Q: What does DFT-PBE give for Hf3N4 (hafnium(IV) nitride) (space group Fd-3m)?
A: The theoretical lowest direct band-gap energy E_dir is 1.065 eV.
As measured, Hf3N4 (I-43d) has a band gap of 2.05 eV (soft X-ray absorption and emission spectroscopy).

Task: estimate the hybrid DFT (HSE06) result for TiSiC2 (space group P3m1) (on the lattice of ZrSiC2).
Answer: theoretical lowest direct band-gap energy E_dir 1.748 eV

Q: What does r2SCAN0 give for CaZn3O4 (space group R3m)?
A: The theoretical lowest direct band-gap energy E_dir is 3.648 eV.

Task: estimate the hybrid DFT (HSE06) result for ordered InSe0.5S0.5 (space group P-3m1) (-3% biaxial strain in the (0001) plane).
Answer: theoretical lowest direct band-gap energy E_dir 1.768 eV

Q: What does HSE06@PBE give for Ba3MgSn4O12 (space group Pmm2)?
A: The theoretical lowest direct band-gap energy E_dir is 2.776 eV.

Q: What does LAK give for MgLa2O4 (space group I4/mmm)?
A: The theoretical lowest direct band-gap energy E_dir is 3.077 eV.

Q: What does DFT-PBE give for In3Al2BN6 (space group P31m)?
A: The theoretical lowest direct band-gap energy E_dir is 0.891 eV.

Q: What does DFT (LDA) give for ZnO (zinc(II) oxide) (space group F-43m) (+5.4% shear strain between [001] and [110])?
A: The theoretical lowest direct band-gap energy E_dir is 0.582 eV.
Experiment gives unstrained ZnO (zinc blende, F-43m) a band gap of 3.27 eV.

Task: estimate the HSE06@PBE result for ordered Ta1.5Nb0.5O5 (space group Cm) (+1.5% biaxial strain in the (100) plane).
Answer: theoretical lowest direct band-gap energy E_dir 3.803 eV

Q: What does GLLB-SC give for Ga6P5As (space group Pmm2)?
A: The theoretical lowest direct band-gap energy E_dir is 2.170 eV.

Task: estimate the HSE06@PBE result for ZrSi5N8 (space group I-4) (-1.6% uniaxial strain along [100]).
Answer: theoretical lowest direct band-gap energy E_dir 4.465 eV

Task: estimate the PBE+U result for K3CuCr2O8 (space group P-3m1).
Answer: theoretical lowest direct band-gap energy E_dir 1.931 eV

Q: What does PBE+D3(BJ) give for ordered MoS1.5Te0.5 (space group P3m1) (+1.5% uniaxial strain along [0001], other dimensions held)?
A: The theoretical lowest direct band-gap energy E_dir is 0.975 eV.

Q: What does HSE06@PBE give for In5GaAs2P4 (space group P1) (-3% uniaxial strain along [010])?
A: The theoretical lowest direct band-gap energy E_dir is 1.079 eV.

Task: estimate the DFT (LDA) result for PbZrO3 (lead zirconium oxide) (space group P4mm) (+0.75% biaxial strain in the (001) plane).
Answer: theoretical lowest direct band-gap energy E_dir 2.388 eV

Q: What does HSE06@PBE give for perovskite cesium cadmium fluoride (+3.6% shear strain between [001] and [110])?
A: The theoretical lowest direct band-gap energy E_dir is 6.274 eV.

Task: estimate the HSE06@PBE result for MgSiO3 (magnesium metasilicate) (space group C2/m) (at 6 GPa).
Answer: theoretical lowest direct band-gap energy E_dir 6.888 eV
As measured, MgSiO3 (enstatite, Pbca) at ambient pressure has a band gap of 8.8 eV (300 K, normal-incidence specular reflectance).

Task: estimate the GW (G0W0 from PBE) result for α-magnesium antimonide.
Answer: theoretical lowest direct band-gap energy E_dir 1.688 eV

Task: estimate the hybrid DFT (HSE06) result for PbHfO3 (space group Pm-3m) (on the lattice of PbTiO3).
Answer: theoretical lowest direct band-gap energy E_dir 3.507 eV
In the lab, unstrained PbHfO3 (perovskite, Pbam) shows a band gap of 3.4 eV (optical measurement).

Task: estimate the DFT-PBEsol result for a sheet of Bi6SSe2Te6.
Answer: theoretical lowest direct band-gap energy E_dir 1.196 eV

Task: estimate the DFT-PBE result for ordered In0.5Ga0.5N (space group P3m1) (-0.75% biaxial strain in the (0001) plane).
Answer: theoretical lowest direct band-gap energy E_dir 0.458 eV
Experiment gives In0.5Ga0.5N (alloy, wurtzite, P63mc) a band gap of 1.75 eV (film, 295 K, optical absorption).

Q: What does hybrid DFT (HSE06) give for SnSi4Ge5 (space group I-4m2) (-1.5% biaxial strain in the (001) plane) (remark: doubtful: the step to a band edge, which was taken from another method's bands, may not hold here)?
A: The theoretical lowest direct band-gap energy E_dir is 0.940 eV.

Task: estimate the SCAN result for rhombohedral silver bismuth selenide (space group R-3m) (+1.2% uniaxial strain along [11-20]) (remark: doubtful: the gap is so narrow that the bands may be crossed or inverted).
Answer: theoretical lowest direct band-gap energy E_dir 0.861 eV

Q: What does GFN1-xTB (tight binding) give for GeSi11 (space group Cm)?
A: The theoretical lowest direct band-gap energy E_dir is 0.777 eV.

Q: What does DFT (r2SCAN) give for rock-salt indium(III) nitride (space group Fm-3m) (+1.5% uniaxial strain along [001])?
A: The theoretical lowest direct band-gap energy E_dir is 1.116 eV.
Experimentally, unstrained InN (P63mc) has a band gap of 0.7 eV (300 K, direct).

Task: estimate the HSE06@PBE result for LiMg6GaO8 (space group P4/mmm) (+2% uniaxial strain along [110]).
Answer: theoretical lowest direct band-gap energy E_dir 4.406 eV

Task: estimate the PBE0@PBE result for HfWO5 (space group Pmn21) (at 2.5 GPa).
Answer: theoretical lowest direct band-gap energy E_dir 3.224 eV

Task: estimate the HSE03 result for Sb2O3 (diantimony trioxide) (space group Fdd2).
Answer: theoretical lowest direct band-gap energy E_dir 4.429 eV
Experiment gives Sb2O3 (orthorhombic, Pccn) an optical gap of 3.3 eV.

Q: What does DFT (LDA) give for half-Heusler TiCoAs (space group F-43m)?
A: The theoretical lowest direct band-gap energy E_dir is 2.090 eV.

Q: What does hybrid DFT (HSE06) give for Sn2GeTe3 (space group P-3m1)?
A: The theoretical lowest direct band-gap energy E_dir is 0.378 eV.

Task: estimate the WC result for Ga3Al4PAs6 (space group Cm) (-2% biaxial strain in the (100) plane).
Answer: theoretical lowest direct band-gap energy E_dir 1.200 eV

Q: What does hybrid DFT (HSE06) give for SnSSe (space group Imma)?
A: The theoretical lowest direct band-gap energy E_dir is 1.100 eV.